Simulation summary

[PBE+U] CoNaGe₃O₈ (Pc): a = 8.582 Å, b = 5.038 Å, c lattice constant = 12.30 Å, lattice angle β of the conventional cell = 131.5 deg
[GGA-PBE] Ru₂CaSrO₆ (I4̄2m), at a pressure of 12 GPa: calculated Eg = 0.0 eV
[GGA-PBE] WTe2, sheet, +1.5% biaxial strain in its plane: EA = 3.8 eV
[GGA-PBEsol] Sn₃Ge₄Si₅ (P3m1): ΔHf = 0.1 eV per atom
[PET-OMat-S (machine-learned potential)] Hf₂ZrSiO₈ (Imm2): atomic volume = 12 Å3/atom
[r2SCAN+D3(BJ)-ATM] ordered CdS₀.₇₅Se₀.₂₅ (P3m1): lowest zone-center optical phonon frequency (negative if imaginary) = 29.32 cm⁻¹
[PET-OMAD-S (machine-learned potential)] InAg₂ (R3̄m): ΔHf = 0.0 eV per atom
[GGA-PBEsol] La₂SiGeO₇ (Cm): orientationally averaged effective hole mass (harmonic average) = 1.482 m₀
[GGA-PBE] vanadium(IV) oxide(R): density ρ = 4.619 g/cm^3, average nearest-neighbour interatomic distance = 1.922 Å, a = 4.584 Å, c lattice constant = 2.838 Å, avg. NN distance at the V site (6 neighbors) = 1.930 Å; vs experiment: density = 4.65 g/cm³ (C4 (rutile type)), a = 4.54 Å (rutile, X-ray diffraction)
[GGA-PBEsol] Al₂ScLaO₆ (R32): atomic volume = 10 Å3/atom
[r²SCAN] half-Heusler BiNiEr: near-Fermi-level density of states (DOS, window half-width ≈ 0.2 eV) = 0.553 states/eV per atom, mean magnitude of the group velocity on the Fermi surface = 1.154 10⁵ m/s, spin polarisation near the Fermi level = -81.58 %, largest local spin magnetic moment μ_spin = 2.846 μB
[HSE] hafnium vanadate (Pa3̄), under biaxial strain of +1.6% in the (111) plane: calculated Eg^dir = 4.022 eV
[DFT-LDA] PbZrO3 (P4mm), on the lattice of PbTiO3: calculated Eg = 2.0 eV
[r²SCAN] cadmium(II) sulfide (P6₃mc): orientationally averaged effective hole mass (harmonic average) = 0.373 m₀; vs experiment: CdS (wurtzite, zincblende): hole mass = 0.8 m_e (300 K)
[MS2] Y4BiAsO4 (C2/m), -4.5% uniaxial strain along [010]: atomic volume = 19 Å3/atom
[DFT-LDA] Ni4SiGe3 (Pmn21), -3% uniaxial strain along [001] (remark: doubtful): energy relative to the unstrained structure = 5.056 meV atom⁻¹
[GGA-PBE] GaAlN2 (P3m1), +4.5% biaxial strain in the (0001) plane: effective mass of electrons = 0.22 m₀
[GGA-PBE] B2 AlIr: mean magnitude of the group velocity on the Fermi surface = 4.392 10⁵ m/s, Voigt–Reuss–Hill shear modulus = 93.40 GPa, Hill Young's modulus EH = 246.5 GPa, second-order elastic constant C11 = 302.5 GPa, second-order elastic constant C12 = 190.0 GPa, second-order elastic constant C44 = 131.2 GPa
[PBE+U] Ni₃Sc₄O₆F₆ (I4̄3m): ΔHf = -2.9 eV per atom
[r²SCAN] Ba2Ta2O7 (Imma): a = 7.653 Å, b = 10.71 Å, c lattice constant = 7.978 Å, density ρ = 7.606 g/cm^3, average nearest-neighbour interatomic distance = 2.084 Å, minimum first-shell distance around Ta = 1.938 Å
[PET-OMAD-S (machine-learned potential)] orthorhombic PtSi (Pnma): Voigt–Reuss–Hill shear modulus = 66.19 GPa, Hill Young's modulus EH = 177.7 GPa, Poisson's ratio (Voigt–Reuss–Hill average) = 0.343, polycrystalline longitudinal elastic wave velocity vl = 4.711 km/s, polycrystalline transverse sound velocity = 2.305 km/s, elastic Debye temperature θD = 313.4 K
[DFT-LDA] HfSSe (P3m1), under biaxial strain of -3% in the (0001) plane: atomic volume = 21 Å3/atom
[GGA-PBEsol] SnMgSTe (P4/mmm): near-Fermi-level density of states (DOS, window half-width ≈ 0.2 eV) = 0.093 states/eV per atom
[GGA-PBE] AuLiGa2 (Fm-3m) (remark: without LO-TO splitting): highest-frequency Γ mode without LO–TO splitting = 265 cm⁻¹
[LAK] FeO (Fm-3m), +1% biaxial strain in the (001) plane: near-Fermi-level density of states (DOS, window half-width ≈ 0.2 eV) = 0.582 states/eV per atom, mean magnitude of the group velocity on the Fermi surface = 3.395 10⁵ m/s, spin polarisation near the Fermi level = -99.95 %, largest local spin magnetic moment μ_spin = 3.697 μB; vs experiment: FeO (Fm-3m): ordered moment = 4.03 μB (for Fe, for the composition Fe₀.₉₉O, at 8 K, by neutron diffraction, on a powder)
[SevenNet-0 (machine-learned potential)] NiTaSi (F4̄3m): ΔHf = -0.4 eV per atom
[PET-OMat-S+D3(BJ) (machine-learned potential)] MoHfO₅ (Pm), under biaxial strain of +3% in the (001) plane: energy relative to the unstrained structure = 18.85 meV atom⁻¹, mean biaxial stress (tension positive) = 6.753 GPa
[GGA-PBEsol] In₂Cu₂S₃Se (C2): a = 12.49 Å, b = 5.555 Å, c lattice constant = 5.553 Å, density ρ = 5.114 g/cm^3, average nearest-neighbour interatomic distance = 2.350 Å, lattice angle β of the conventional cell = 116.3 deg
[GGA-PBEsol] chromic oxide (R3̄c), +1.5% [112̄0] uniaxial strain: average transverse strain = -0.481 %
[SevenNet-0 (machine-learned potential)] disodium selenide (P6₃/mmc), at the lattice parameters of Na₂S: bulk modulus K = 43 GPa
[DFT-LDA] RuSi₂ (Fm3̄m) (remark: without LO-TO splitting): highest-frequency Γ mode without LO–TO splitting = 268 cm⁻¹
[SevenNet-l3i5 (machine-learned potential)] cubic lead hafnium oxide (Pm3̄m), Pm-3m starting model: Voigt–Reuss–Hill shear modulus = 82.20 GPa, Hill Young's modulus EH = 211.6 GPa, second-order elastic constant C11 = 314.2 GPa, second-order elastic constant C12 = 91.15 GPa, second-order elastic constant C44 = 66.91 GPa, Poisson's ratio (Voigt–Reuss–Hill average) = 0.287